Task: estimate the an independent-particle absorption spectrum (r²SCAN+rVV10, shifted to HSE06's gap) result for KInZrBr$_{6}$ (R3).
Answer: birefringence value (Δn) at λ = 589 nm 0.073, refractive index at 589 nm 2.20 and calculated optical absorption edge minus bandgap 0.18 eV

Q: What does r2SCAN give for AuScO$_{2}$ (P6$_{3}$/mmc)?
A: The density is 8.24 g cm⁻³, the E$_{hull}$ (compound itself excluded from the hull) is 17 meV per atom and the atomization energy per atom is 5.71 eV/atom.

Task: estimate the r2SCAN result for Ba$_{2}$CaSb$_{2}$ (P-3m1).
Answer: electronic part of the relative permittivity (ε$_{el}$) 8.89

Q: What does r2SCAN give for NiBeSi$_{3}$ (R3m)?
A: The net spin moment is 0.00 Bohr magnetons per atom.

Q: What does rev-vdW-DF2 give for TlCa2SbSe4 (Cmmm)?
A: The volume is 27.2 Å3/atom.

Q: What does r2SCAN give for Y$_{5}$Ga$_{3}$ (P6$_{3}$/mcm)?
A: The formation energy from the elements is -0.58 eV/atom.

Q: What does r2SCAN give for NaBaAlH$_{6}$ (F-43m)?
A: The ε$_{∞}$ (r2SCAN) is 3.63.

Q: What does r²SCAN+D4 give for Ho$_{3}$O$_{4}$Cl (C2/m)?
A: The volume is 15.3 Å3/atom.

Task: estimate the HSE06 result for Be$_{2}$As$_{2}$Te (P222$_{1}$).
Answer: calculated minimum direct band gap 2.22 eV

Task: estimate the HSE06 result for CsSbO2 (C2/c).
Answer: calculated energy gap 3.42 eV

Q: What does HSE06 give for Cs$_{2}$LiAsO$_{4}$ (Cmc2$_{1}$)?
A: The calculated energy gap is 5.75 eV.

Task: estimate the r2SCAN result for MoAlSi (Fdd2).
Answer: density 5.89 g cm⁻³, E$_{hull}$ (compound itself excluded from the hull) 29 meV per atom, atomization energy per atom 5.02 eV/atom and DOS at the Fermi level 0.54 per eV per atom

Q: What does HSE06 give for BaSrCdSb$_{2}$ (Cmc2$_{1}$)?
A: The calculated minimum direct band gap is 1.13 eV.

Q: What does HSE06 give for anatase TiO$_{2}$ (I4$_{1}$/amd)?
A: The volume is 11.3 Å3/atom.
Experiment gives it a volume of 11.36 Å³/atom (diffraction).

Task: estimate the HSE06 result for FrLaO$_{2}$ (P3$_{1}$21).
Answer: volume 27.7 Å3/atom

Q: What does PBEsol give for LiPt$_{2}$In (P4/mmm)?
A: The volume is 15.2 Å3/atom.

Task: estimate the HSE06 result for Sb$_{2}$SiPO$_{8}$Te(PO$_{4}$) (P2$_{1}$/m).
Answer: calculated energy gap 3.63 eV

Q: What does r2SCAN give for the TaNiB$_{2}$ (100) surface (Pnma) (treated as non-magnetic)?
A: The E$_{vac}$ − E$_{F}$ is 4.33 eV.

Task: estimate the HSE06 result for KNaReH$_{9}$ (P-62m).
Answer: calculated energy gap 6.41 eV

Q: What does r2SCAN give for SmPdSn (Pnma) (remark: 4f moments left out)?
A: The net spin moment is 0.00 Bohr magnetons per atom.

Q: What does PBEsol give for Y$_{7}$Pt$_{3}$ (P6$_{3}$mc) (remark: the magnetic order is undecided)?
A: The net spin moment is 0.14 Bohr magnetons per atom.

Task: estimate the HSE06 result for Lu$_{2}$O$_{2}$Te (P-3m1).
Answer: calculated energy gap 1.08 eV

Q: What does r2SCAN give for A15 Ta$_{3}$Sb?
A: The density is 15.05 g cm⁻³ and the DOS at the Fermi level is 0.30 per eV per atom.

Task: estimate the PBEsol result for YNi$_{2}$Al$_{3}$ (P6/mmm).
Answer: electrical resistivity due to phonon scattering at 300 K along the least resistive direction 13.02 μΩ-cm, electrical resistivity anisotropy ratio (max/min) 1.93, ρ$_{ph}$(77 K) from Ziman's resistivity formula 2.89 μΩ-cm, temperature coefficient of the phonon-limited resistivity at 300 K 0.37 % per K, Drude scattering time τ at 300 K 11.8 fs and plasma frequency (PBEsol) 4.65 eV